Relaxed structures from a DFT study of interstitial Si in La2O3 (Ia-3)

They can include metastable forms and reference structures, such as a clean host or a free molecule. Learned potentials proposed many of the starting structures, and made any amorphous part.

A periodic cell (La32O48Si, charge +4), relaxed in DD-RSH-CAM:
81
Lattice="0 0 -11.3787 0 11.3787 0 11.3787 0 0" pbc="T T T"
La 2.807 3.149 -11.372
O 7.215 4.234 -10.264
O 4.212 1.469 -10.242
O 1.55 7.227 -10.196
O 9.738 9.861 -10.205
O 1.078 4.137 -9.918
O 6.808 7.25 -9.9
O 4.552 9.799 -9.925
O 7.3 1.228 -9.85
O 4.17 4.515 -9.795
O 9.869 6.771 -9.825
O 10.945 0.994 -9.455
O 1.357 10.465 -9.516
La 5.697 2.906 -8.896
La 11.328 8.298 -8.924
Si 0.451 0.001 -8.535
La 3.501 0.001 -8.536
La 8.746 0 -8.535
La 2.513 5.688 -8.535
La 8.132 5.691 -8.534
La 5.698 8.473 -8.173
La 11.329 3.081 -8.144
O 1.357 0.914 -7.553
O 10.945 10.386 -7.614
O 4.169 6.864 -7.275
O 6.809 4.128 -7.171
O 9.868 4.607 -7.246
O 1.08 7.243 -7.151
O 7.299 10.152 -7.219
O 4.552 1.579 -7.144
O 9.737 1.519 -6.866
O 1.55 4.153 -6.872
O 7.214 7.145 -6.805
O 4.212 9.911 -6.829
La 2.908 2.546 -5.655
La 8.476 3.2 -5.68
La 5.624 5.676 -5.688
La 2.808 8.232 -5.696
La 5.705 0.019 -5.633
La 11.345 5.695 -5.625
La 8.357 8.766 -5.538
La 11.278 0.119 -5.448
O 7.25 1.455 -4.493
O 4.037 4.2 -4.536
O 9.769 7.16 -4.517
O 1.509 9.975 -4.496
O 1.183 1.637 -4.273
O 10.174 4.106 -4.212
O 4.466 7.267 -4.235
O 6.821 9.755 -4.207
O 9.853 10.199 -4.159
O 4.218 1.168 -4.124
O 7.088 4.538 -4.103
O 1.431 6.879 -4.108
La 5.646 2.879 -3.179
La 11.364 8.495 -3.179
La 2.542 -0.001 -2.846
La 8.148 0 -2.846
La 3.131 5.691 -2.844
La 8.815 5.69 -2.846
La 11.362 2.883 -2.511
La 5.645 8.5 -2.514
O 1.432 4.499 -1.586
O 7.089 6.842 -1.588
O 4.218 10.212 -1.566
O 9.852 1.179 -1.534
O 6.821 1.624 -1.484
O 4.465 4.111 -1.457
O 10.173 7.273 -1.478
O 1.182 9.743 -1.417
O 1.511 1.404 -1.195
O 9.769 4.22 -1.173
O 4.038 7.18 -1.154
O 7.25 9.924 -1.199
La 8.358 2.613 -0.153
La 11.278 11.262 -0.243
La 11.348 5.684 -0.068
La 5.706 11.36 -0.056
La 5.623 5.702 -0.005
La 8.475 8.181 -0.009
La 2.907 8.833 -0.036

A periodic cell (La32O48Si, charge +2), relaxed in DD-RSH-CAM:
81
Lattice="0 0 -11.3787 0 11.3787 0 11.3787 0 0" pbc="T T T"
La 5.633 5.723 -11.373
O 4.135 1.469 -10.241
O 7.176 4.267 -10.232
O 1.54 7.178 -10.208
O 9.781 9.92 -10.214
O 9.91 1.938 -10.05
O 1.146 4.124 -9.95
O 6.845 7.266 -9.905
O 4.553 9.76 -9.914
O 7.082 1.17 -9.814
O 4.183 4.527 -9.808
O 9.863 6.76 -9.84
O 1.464 10.255 -9.339
La 5.678 2.886 -8.895
La 11.349 8.271 -8.901
La 8.844 0.14 -8.639
La 2.502 5.632 -8.524
La 8.149 5.657 -8.542
La 3.523 11.343 -8.508
Si 0.491 11.263 -8.429
La 11.249 2.908 -8.323
La 5.745 8.484 -8.166
O 10.998 10.22 -7.457
O 1.457 0.729 -7.363
O 9.887 4.547 -7.285
O 4.196 6.852 -7.27
O 6.822 4.112 -7.163
O 1.107 7.184 -7.157
O 7.338 10.178 -7.237
O 4.567 1.573 -7.124
O 9.8 1.492 -6.85
O 1.563 4.104 -6.901
O 7.254 7.137 -6.809
O 4.263 9.882 -6.799
La 2.89 2.51 -5.666
La 8.505 3.19 -5.696
La 0.001 5.628 -5.67
La 5.641 5.673 -5.693
La 2.813 8.219 -5.703
La 5.749 0.006 -5.639
La 8.426 8.809 -5.587
La 11.297 0.105 -5.411
O 4.051 4.191 -4.552
O 7.29 1.45 -4.507
O 9.807 7.151 -4.544
O 1.542 9.952 -4.429
O 1.2 1.64 -4.227
O 10.181 4.098 -4.24
O 4.475 7.267 -4.238
O 6.853 9.732 -4.22
O 4.238 1.146 -4.107
O 7.109 4.528 -4.119
O 1.451 6.866 -4.12
O 9.872 10.158 -4.137
La 5.668 2.849 -3.18
La 0.004 8.506 -3.149
La 3.152 5.689 -2.858
La 8.824 5.71 -2.875
La 2.514 0.003 -2.781
La 8.164 11.374 -2.813
La 11.359 2.891 -2.515
La 5.641 8.516 -2.505
O 9.892 1.169 -1.642
O 1.443 4.532 -1.605
O 7.099 6.861 -1.587
O 4.187 10.19 -1.56
O 6.778 1.529 -1.52
O 4.509 4.129 -1.474
O 10.185 7.272 -1.477
O 1.136 9.832 -1.336
O 9.773 4.271 -1.242
O 4.026 7.189 -1.156
O 7.247 9.903 -1.18
O 1.521 1.474 -1.148
La 8.396 2.649 -0.11
La 11.346 5.655 -0.062
La 11.243 0.114 -0.039
La 2.832 3.172 -0.009
La 8.505 8.194 -0.013
La 2.857 8.852 -0.002
La 5.701 11.376 -0.04

A periodic cell (La32O48Si, charge +1, net moment 1 μB), relaxed in DD-RSH-CAM:
81
Lattice="0 0 -11.3787 0 11.3787 0 11.3787 0 0" pbc="T T T"
La 2.832 3.175 -11.377
La 5.647 5.714 -11.377
O 4.237 1.516 -10.287
O 7.249 4.255 -10.233
O 1.534 7.267 -10.16
O 9.808 9.884 -10.223
O 10.147 1.698 -10.008
O 1.136 4.164 -9.934
O 6.846 7.259 -9.909
O 4.591 9.768 -9.945
O 7.162 1.161 -9.803
O 4.195 4.548 -9.81
O 9.885 6.804 -9.784
O 1.577 10.69 -9.737
La 5.738 2.906 -8.912
La 11.222 8.401 -8.747
La 3.659 0.022 -8.547
La 2.477 5.697 -8.531
La 8.161 5.69 -8.524
La 8.881 11.346 -8.513
Si 0.788 11.223 -8.381
La 11.269 2.958 -8.278
La 5.714 8.481 -8.163
O 1.576 1.167 -7.768
O 9.883 4.552 -7.263
O 4.176 6.844 -7.262
O 7.103 10.219 -7.262
O 6.848 4.115 -7.158
O 4.601 1.626 -7.127
O 1.113 7.203 -7.13
O 9.969 9.553 -7.052
O 1.538 4.165 -6.872
O 9.8 1.458 -6.834
O 7.206 7.108 -6.834
O 4.202 9.888 -6.794
La 2.861 2.52 -5.697
La 8.508 3.179 -5.68
La 5.629 5.661 -5.695
La 11.366 5.662 -5.651
La 2.803 8.229 -5.714
La 8.439 8.763 -5.618
La 11.23 11.254 -5.568
La 5.736 11.367 -5.626
O 7.274 1.471 -4.503
O 4.033 4.19 -4.544
O 9.786 7.105 -4.47
O 1.525 9.896 -4.471
O 1.139 1.547 -4.335
O 10.176 4.093 -4.223
O 4.498 7.263 -4.229
O 6.814 9.82 -4.171
O 4.194 1.182 -4.104
O 7.099 4.519 -4.107
O 1.45 6.845 -4.099
O 9.894 10.167 -4.053
La 5.659 2.847 -3.172
La 11.369 8.48 -3.142
La 2.49 0.001 -2.854
La 8.18 0.007 -2.844
La 3.158 5.698 -2.848
La 8.828 5.671 -2.833
La 11.375 2.871 -2.54
La 5.655 8.533 -2.514
O 9.905 1.192 -1.636
O 1.457 4.537 -1.59
O 7.106 6.858 -1.58
O 4.205 10.213 -1.588
O 6.848 1.582 -1.492
O 4.499 4.125 -1.465
O 10.178 7.262 -1.448
O 1.145 9.797 -1.402
O 1.543 1.478 -1.213
O 9.816 4.242 -1.181
O 7.287 9.912 -1.178
O 4.039 7.191 -1.143
La 5.754 0.015 -0.064
La 11.266 0.052 -0.107
La 8.51 2.559 -0.026
La 0.001 5.713 -0.028
La 8.507 8.19 -0.003
La 2.859 8.887 -0.014

A periodic cell (La32O48Si), relaxed in DD-RSH-CAM:
81
Lattice="0 0 -11.3787 0 11.3787 0 11.3787 0 0" pbc="T T T"
La 2.833 3.173 -11.371
La 5.634 5.724 -11.371
O 4.228 1.513 -10.285
O 9.764 9.885 -10.257
O 7.227 4.26 -10.234
O 1.536 7.265 -10.168
O 10.071 1.783 -10.033
O 1.132 4.151 -9.935
O 6.85 7.251 -9.904
O 4.61 9.753 -9.933
O 7.148 1.163 -9.808
O 4.192 4.545 -9.806
O 9.887 6.808 -9.775
O 1.637 10.713 -9.822
La 5.726 2.884 -8.906
La 11.252 8.454 -8.748
La 2.464 5.687 -8.53
La 8.171 5.672 -8.527
La 3.632 11.359 -8.505
La 8.903 11.361 -8.519
Si 0.858 11.185 -8.365
La 11.281 2.872 -8.283
La 5.731 8.481 -8.158
O 1.624 1.229 -7.776
O 9.886 4.529 -7.266
O 4.173 6.844 -7.273
O 7.13 10.214 -7.255
O 6.839 4.116 -7.158
O 4.624 1.613 -7.114
O 1.09 7.175 -7.143
O 9.979 9.559 -7.065
O 1.549 4.169 -6.861
O 9.757 1.458 -6.811
O 7.219 7.101 -6.833
O 4.259 9.867 -6.757
La 2.771 8.256 -5.751
La 2.856 2.503 -5.713
La 8.509 3.172 -5.686
La 11.368 5.641 -5.663
La 5.622 5.667 -5.692
La 8.452 8.769 -5.62
La 11.274 11.226 -5.63
La 5.757 11.367 -5.623
O 7.28 1.469 -4.483
O 4.033 4.192 -4.549
O 9.787 7.104 -4.476
O 1.534 9.889 -4.437
O 1.14 1.543 -4.344
O 10.168 4.092 -4.22
O 4.497 7.268 -4.232
O 6.83 9.812 -4.168
O 4.195 1.172 -4.102
O 7.09 4.523 -4.104
O 1.441 6.849 -4.107
O 9.909 10.162 -4.08
La 5.652 2.842 -3.177
La 11.371 8.491 -3.13
La 3.15 5.707 -2.857
La 2.471 0.008 -2.841
La 8.824 5.678 -2.84
La 8.199 11.377 -2.832
La 11.369 2.863 -2.539
La 5.646 8.536 -2.512
O 9.905 1.198 -1.627
O 1.449 4.547 -1.59
O 7.095 6.854 -1.584
O 4.196 10.222 -1.583
O 6.825 1.563 -1.501
O 4.502 4.129 -1.465
O 10.175 7.257 -1.447
O 1.128 9.812 -1.391
O 1.54 1.499 -1.208
O 9.808 4.253 -1.192
O 7.275 9.907 -1.18
O 4.032 7.196 -1.147
La 8.478 2.58 -0.051
La 5.745 0.013 -0.044
La 11.281 0.087 -0.005
La 11.37 5.712 -0.013
La 8.508 8.188 0.001
La 2.845 8.917 -0.001

A periodic cell (La32O48Si, charge +3, net moment 1 μB), relaxed in DD-RSH-CAM:
81
Lattice="0 0 -11.3787 0 11.3787 0 11.3787 0 0" pbc="T T T"
La 2.813 3.144 -11.374
La 5.635 5.695 -11.372
O 7.24 4.235 -10.268
O 4.238 1.477 -10.25
O 1.545 7.213 -10.19
O 9.755 9.855 -10.226
O 1.09 4.129 -9.925
O 9.869 6.729 -9.893
O 6.805 7.258 -9.886
O 4.556 9.802 -9.927
O 7.328 1.209 -9.838
O 4.185 4.507 -9.796
O 1.398 10.522 -9.568
O 10.947 1.02 -9.487
La 5.731 2.92 -8.898
La 11.258 8.293 -8.863
Si 0.493 0.05 -8.582
La 3.524 0.017 -8.538
La 2.511 5.701 -8.536
La 8.164 5.754 -8.495
La 8.754 11.321 -8.508
La 11.323 3.092 -8.152
La 5.68 8.479 -8.16
O 11.014 10.44 -7.652
O 1.389 0.977 -7.6
O 4.172 6.856 -7.272
O 6.816 4.137 -7.166
O 9.852 4.586 -7.244
O 1.169 7.238 -7.16
O 7.226 10.181 -7.208
O 4.552 1.607 -7.146
O 9.73 1.5 -6.855
O 1.533 4.163 -6.874
O 7.127 7.136 -6.757
O 4.185 9.916 -6.825
La 2.889 2.549 -5.66
La 8.471 3.199 -5.68
La 5.602 5.661 -5.682
La 11.299 5.764 -5.671
La 2.808 8.225 -5.695
La 5.711 0.007 -5.63
La 8.354 8.686 -5.555
La 11.273 0.087 -5.464
O 7.247 1.461 -4.489
O 4.016 4.19 -4.52
O 9.732 7.145 -4.451
O 1.514 9.968 -4.498
O 1.171 1.618 -4.288
O 10.166 4.113 -4.225
O 4.455 7.258 -4.219
O 6.788 9.796 -4.188
O 4.206 1.174 -4.118
O 7.077 4.523 -4.093
O 1.413 6.881 -4.109
O 9.856 10.194 -4.149
La 5.637 2.872 -3.17
La 11.352 8.491 -3.176
La 2.547 11.374 -2.851
La 8.145 11.365 -2.86
La 3.121 5.689 -2.844
La 8.805 5.671 -2.828
La 11.367 2.891 -2.53
La 5.645 8.5 -2.514
O 9.864 1.179 -1.554
O 1.446 4.486 -1.593
O 7.082 6.839 -1.577
O 4.222 10.212 -1.56
O 6.829 1.626 -1.474
O 4.464 4.113 -1.451
O 10.176 7.273 -1.478
O 1.189 9.732 -1.427
O 1.518 1.401 -1.207
O 9.788 4.204 -1.173
O 7.257 9.916 -1.194
O 4.03 7.176 -1.142
La 11.274 11.248 -0.261
La 8.384 2.601 -0.139
La 11.366 5.701 -0.067
La 5.721 11.357 -0.057
La 8.483 8.161 -0.009
La 2.893 8.83 -0.015
